PET-OMAD-S (machine-learned potential) gives monoclinic vanadium zirconium titanium silicide V$_2$ZrTiSi$_4$ (Pm) a bulk elastic modulus of 156 GPa.

MACE-MPA-0 (machine-learned potential) gives orthorhombic indium copper sulfide InCuS (Pnma) (remark: doubtful: it relaxed to a cell whose proportions differ from the given one's by over 8%) a bulk elastic modulus of 44 GPa.

BEEF-vdW gives cubic Fe$_3$Cu intermetallic (Pm-3m) (remark: doubtful) a bulk elastic modulus of 146 GPa.

r²SCAN predicts that trigonal RbKGeF$_6$ (P312) has a bulk elastic modulus of 21 GPa.

r²SCAN predicts that tetragonal barium aluminum silver oxide Ba$_2$AlAgO$_4$ (P4/mmm) has a bulk elastic modulus of 102 GPa.

PBEsol predicts that cubic Nb$_6$AlPb intermetallic (Pm-3) has a bulk elastic modulus of 170 GPa.

PBEsol predicts that monoclinic strontium bismuth niobium oxide Sr$_2$BiNbO$_6$ (C2/m) (lattice parameters set to Ba$_2$BiNbO$_6$ values) has a bulk elastic modulus of 102 GPa.

PET-MAD-S 1.6 (machine-learned potential) gives monoclinic Na$_2$ScPSe$_2$S$_2$ (P2/m) a bulk elastic modulus of 50 GPa.

r²SCAN gives tetragonal Nb$_3$TaTi$_4$ intermetallic (P4/mmm) (lattice parameters set to Nb$_3$TaMo$_4$ values) a bulk elastic modulus of 162 GPa.

optPBE-vdW gives 1T-niobium disulphide a bulk elastic modulus of 40 GPa. In experiments on NbS2 (3-layer polytype, R3m), the bulk modulus is 57 GPa (powder X-ray diffraction in a diamond anvil cell to 14 GPa).

PBEsol gives monoclinic CsH$_3$Cu$_2$S$_2$O$_{10}$ (C2/m) a bulk elastic modulus of 24 GPa.

PET-OMat-S (machine-learned potential) gives orthorhombic ruthenium tin phosphide Ru$_6$Sn$_5$P (Immm) a bulk elastic modulus of 169 GPa.